{"compound": "KNbO3", "space_group": "P4mm", "system": "+2% uniaxial strain along [100]", "method": "HSE06@PBE", "computed Eg (direct) [eV]": 4.210}
{"compound": "tetragonal Pb2OS", "space_group": "P-4m2", "method": "HSE06@PBE", "computed Eg (direct) [eV]": 1.101}
{"compound": "Cd3ZnSe4", "space_group": "P3m1", "method": "HSE06@PBE", "computed Eg (direct) [eV]": 1.354}
{"compound": "vacancy-ordered double perovskite Cs2SnCl6", "space_group": "Fm-3m", "observed": "optical gap 3.97 eV (cubic vacancy-ordered double perovskite, powder, UV-visible reflectance/absorption)", "method": "HSE06@PBE", "computed Eg (direct) [eV]": 4.040}